DFT results

GGA-PBEsol predicts that ordered Cs₀.₂₅Rb₀.₂₅K₀.₅CaSb (space group I4mm) has a theoretical smallest direct gap of 1.539 eV.
PBE0 predicts that K₂SBr₃Cl₃ (space group Fmm2) has a theoretical smallest direct gap of 3.347 eV and a median energy of the optical transitions of 5.478 eV.
HSE06 gives GeSiCSn (space group I212121) a theoretical smallest direct gap of 1.405 eV and a hole mass (harmonic mean over directions) of 0.263 m_e.
vdW-DF-C09 predicts that moganite (SiO2) (space group C2/c) (+1.6% biaxial strain in the (010) plane) has a theoretical smallest direct gap of 5.967 eV. In experiments on unstrained SiO2 (P42/mnm), the optical gap is 8.75 eV (single crystal, 290 K, optical absorption threshold).
HSE12s predicts that SnGeSSe3 (space group P3m1) (+2.4% biaxial strain in the (0001) plane, other dimensions held) has a theoretical smallest direct gap of 1.114 eV.
HSE06 gives ordered PbS₀.₇₅Te₀.₂₅ (space group Amm2) a theoretical smallest direct gap of 0.912 eV.
rVV10 gives CH₇P₇O₄ (space group Pc) (pressurized to 1.5 GPa) a theoretical smallest direct gap of 1.472 eV.
MS-PBEl predicts that CaB2S4 (space group Cccm) has a theoretical smallest direct gap of 2.864 eV.
HSE03 gives Zn₄InAlO₇ (space group P6₃/mmc) a theoretical smallest direct gap of 2.743 eV.
HSE06 predicts that Ga2Al2NAs3 (space group P-4m2) has a theoretical smallest direct gap of 1.175 eV.
HSE06 predicts that wurtzite CdS (space group P6₃mc) (+1% strain along [11̄00], no Poisson relaxation) has a theoretical smallest direct gap of 2.161 eV, a hole mass (harmonic mean over directions) of 0.407 m_e, an energy relative to the unstrained cell of 0.403 meV/atom and a uniaxial stress, positive in tension of 0.849 GPa. Experiment gives unstrained CdS (P63mc) a hole mass of 0.8 m_e (density-of-states). Experiment gives unstrained CdS (wurtzite, P63mc) a band gap of 2.42 eV (at Γ).
r2SCAN+rVV10 gives C₇H₉NO₂S (space group P1) a theoretical smallest direct gap of 4.314 eV.